[PBE0@PBE] Bi2Al4O9 in Pbam, +2% biaxial strain in the (001) plane, other dimensions held: theoretical smallest direct gap = 4.883 eV
[DFT-PBE] lonsdaleite (carbon) in P63/mmc: theoretical smallest direct gap = 4.958 eV [observed: C (diamond, Fd-3m): smallest direct gap 7.3 eV]
[DFT-PBE] carborundum in P3m1: theoretical smallest direct gap = 3.043 eV [observed: SiC (cubic, F-43m): smallest direct gap 6.0 eV (300 K)]
[HSEsol] In5BN6 in P3m1: theoretical smallest direct gap = 0.767 eV
[HSE03] Sc2InAlO6 in R3, at 6 gigapascals: theoretical smallest direct gap = 5.589 eV
[HSE06@PBE] Al3Ta3N8 in Pm, under biaxial strain of +1.5% in the (001) plane, other dimensions fixed: theoretical smallest direct gap = 3.799 eV
[HSE06@PBE] Li2TaNbO6 in R3, under uniaxial strain of +2% in the [0001] direction: theoretical smallest direct gap = 5.458 eV
[HSE06@PBE] Sb2STe2 in Cm, at 1.5 gigapascals: theoretical smallest direct gap = 0.375 eV
[DFT-HSE06] InGaTe2, isolated sheet: theoretical smallest direct gap = 2.014 eV
[DFT-HSE06] CsNa3S2 in C2/m: theoretical smallest direct gap = 2.937 eV
[DFT-PBEsol] La2LuAlO6 in C2/m, under uniaxial strain of -1.2% in the [010] direction: theoretical smallest direct gap = 3.924 eV
[HSE06@PBE] zinc aluminate, isolated sheet: theoretical smallest direct gap = 3.709 eV
[HSE06@PBE] Ag3AsS3 in R3c, -3% uniaxial strain along [0001]: theoretical smallest direct gap = 2.324 eV [observed: unstrained Ag3AsS3 (R3c): smallest direct gap 2.17 eV (optical absorption)]
[DFT-r2SCAN] dicalcium iron hexahydride in Fm-3m: theoretical smallest direct gap = 2.022 eV
[AM05] LaScAl2O6 in R32: theoretical smallest direct gap = 3.816 eV
[HSEsol] indium monoiodide, isolated sheet, biaxially strained in plane by -0.8%: theoretical smallest direct gap = 2.523 eV
[DFT-PBEsol] InAlO3 in R32, under biaxial strain of +1% in the (0001) plane, other dimensions fixed: theoretical smallest direct gap = 2.595 eV
[HSEsol] yttrium orthotantalate in P-4m2: theoretical smallest direct gap = 4.191 eV [observed: YTaO4 (C2/c): optical gap 5.0 eV (single crystal, absorption edge from Tauc plots of polarized transmittance)]
[DFT (LDA)] Sn3S2Se4 in R3, at 1 gigapascals: theoretical smallest direct gap = 0.685 eV
[GW (G₀W₀@PBE)] wurtzite boron nitride, under uniaxial strain of +3% in the [11-20] direction: theoretical smallest direct gap = 9.813 eV [observed: BN (hexagonal layered, P63/mmc): smallest direct gap 6.36 eV (film, 300 K, photocurrent excitation spectroscopy)]
[PBE0] SiGe in P-6m2: theoretical smallest direct gap = 1.835 eV
[DFT-HSE06] Ge2Si5 in Cm, at 2 GPa: theoretical smallest direct gap = 1.258 eV
[GW (G₀W₀@PBEsol)] cubic perovskite strontium titanium trioxide, under uniaxial strain of +1% in the [001] direction: theoretical smallest direct gap = 3.613 eV [observed: unstrained SrTiO3 (Pm-3m): smallest direct gap 3.85 eV (spectroscopic ellipsometry at room temperature)]
[r2SCAN+rVV10] Sn2Ge2SeTe3, sheet, +1.6% biaxial strain in its plane: theoretical smallest direct gap = 0.472 eV